tetragonal Zn3BeO4 [I-42m]
functional: r2SCAN
a-axis lattice thermal conductivity at 300 K (r2SCAN, phonon BTE): 23.68 W/(m·K)
phonon thermal conductivity along b at 300 K from r²SCAN Boltzmann transport calculations: 23.68 W/(m·K)
κL,c(300 K) from DFT (r2SCAN) + phonon BTE: 21.60 W/(m·K)
cutoff MFP giving half of the total lattice thermal conductivity at 300 K by the BTE with the r2SCAN meta-GGA: 119.1 nm
isotopically pure average lattice thermal conductivity at 300 K (r2SCAN, BTE): 24.75 W/(m·K)
four-phonon contribution to the total scattering rate of heat-carrying phonons at 300 K (BTE, r2SCAN): 6.5 %

ZnAlAsS [R3m]
functional: r2SCAN
a-axis lattice thermal conductivity at 300 K (r2SCAN, phonon BTE): 17.56 W/(m·K)
phonon thermal conductivity along b at 300 K from r²SCAN Boltzmann transport calculations: 17.56 W/(m·K)
κL,c(300 K) from DFT (r2SCAN) + phonon BTE: 17.53 W/(m·K)
cutoff MFP giving half of the total lattice thermal conductivity at 300 K by the BTE with the r2SCAN meta-GGA: 181.3 nm
isotopically pure average lattice thermal conductivity at 300 K (r2SCAN, BTE): 18.10 W/(m·K)
four-phonon contribution to the total scattering rate of heat-carrying phonons at 300 K (BTE, r2SCAN): 11.5 %

orthorhombic Ag2O3 [Fdd2]
functional: r2SCAN
a-axis lattice thermal conductivity at 300 K (r2SCAN, phonon BTE): 33.54 W/(m·K)
phonon thermal conductivity along b at 300 K from r²SCAN Boltzmann transport calculations: 24.24 W/(m·K)
κL,c(300 K) from DFT (r2SCAN) + phonon BTE: 12.99 W/(m·K)
cutoff MFP giving half of the total lattice thermal conductivity at 300 K by the BTE with the r2SCAN meta-GGA: 84.4 nm
isotopically pure average lattice thermal conductivity at 300 K (r2SCAN, BTE): 24.00 W/(m·K)
four-phonon contribution to the total scattering rate of heat-carrying phonons at 300 K (BTE, r2SCAN): 5.5 %

rhombohedral GaTe [R3m]
functional: r2SCAN+D4
a-axis lattice thermal conductivity at 300 K (r2SCAN, phonon BTE): 18.53 W/(m·K)
phonon thermal conductivity along b at 300 K from r²SCAN Boltzmann transport calculations: 18.53 W/(m·K)
κL,c(300 K) from DFT (r2SCAN) + phonon BTE: 1.38 W/(m·K)
four-phonon contribution to the total scattering rate of heat-carrying phonons at 300 K (BTE, r2SCAN): 12.2 %
cutoff MFP giving half of the total lattice thermal conductivity at 300 K by the BTE with the r2SCAN meta-GGA: 117.8 nm
isotopically pure average lattice thermal conductivity at 300 K (r2SCAN, BTE): 13.43 W/(m·K)
measured: GaTe (C2/m): thermal conductivity = 8 W/(m K) (single crystal, 300 K, laser flash)